Calculated properties

| compound | space group | system | method | remark | result | measured |
|---|---|---|---|---|---|---|
| crystal of ZnTe with phosphorus doping of 10^17.4 per cm³, thermally annealed at 400 °C following 930 °C growth at anion share 0.6 under hydrogen at 10^0 bar | - | - | VASP (PBEsol with hybrid band edges) | - | log10 of the holes per cm³ 17.48; acceptor level 0.0447 eV; log10 of the compensating charge per cm³ 13.78; supersaturation -0.668 eV | - |
| LuPt<sub>2</sub>Si<sub>2</sub> | P4/nmm, #129 | point defect H<sub>i</sub> | r²SCAN | - | binding energy of one added H atom -0.61 eV; volume that one added H atom takes up 1.9 Å³; change of the cell's net moment with one H atom added 0.00 μB | - |
| spinel-type Li<sub>2</sub>MoO<sub>4</sub> | - | - | DD-r2SCANH with spin-orbit coupling | - | excess of the least direct gap over the band gap by DD-r2SCANH 0.05 eV | - |
| Be3Te2I2 | P-4m2 | - | HSE06 | - | calculated least direct gap 3.13 eV | - |
| AsS<sub>2</sub>Zr<sub>2</sub>(0001) surface | R-3m, #166 | - | r2SCAN+rVV10 | - | surface energy 0.16 J/m2 | - |
| CsCl-type BeRh | - | - | PBE | - | density 8.65 g/cm³; energy above competing phases -220 meV/atom; cohesive energy 5.33 eV/atom; states at Fermi level 0.70 per eV per atom | density = 9.036 g/cm³ (X-ray density) |
| TiC/HfO<sub>2</sub> (1.8 nm)/SiO<sub>2</sub> (0.7 nm) gate stack with 3 vacancies in the oxygen plane and 4 in the contact plane | - | - | Our DFT code (LDA) | - | threshold voltage 0.926 V; log10 of the gate leakage -10.1 A/cm²; channel charge 0.000137 10¹²/cm²; effective work function 5.13 eV; work of separation 9.41 J/m² | - |
| clinobarylite (BaBe<sub>2</sub>O<sub>7</sub>Si<sub>2</sub>) | - | - | r²SCAN | - | volume 11.2 Å³/atom | volume = 11.16 Å³/atom (293 K, diffraction) |
| 4H-SiC crystal grown in hydrogen (10^−1 bar, 1800 °C, anion share 1) with Al incorporated at 10^19.6 cm⁻³ and then heat-treated at 1200 °C | - | - | HSE06 defect energies in mass action | hydrogen from H2 or its compound with the anion, whichever gives it the lower chemical potential | log10 of the holes per cm³ 18.42; supersaturation -0.153 eV | - |
| Ba<sub>3</sub>Pt<sub>2</sub> | R-3, #148 | - | r²SCAN | - | density 7.86 g/cm³; energy above competing phases 19 meV/atom; cohesive energy 4.26 eV/atom; states at Fermi level 0.48 per eV per atom | - |
| F–Si(O)(O)–O–Si–OH dimers | - | - | PBE | - | strain and crowding energy 0.06 eV per dimer; ionisation energy 5.29 eV | - |
| As<sub>2</sub>CaRu<sub>2</sub>(001) surface | I4/mmm, #139 | differently terminated | r2SCAN+rVV10 | - | surface energy 1.00 J/m2 | - |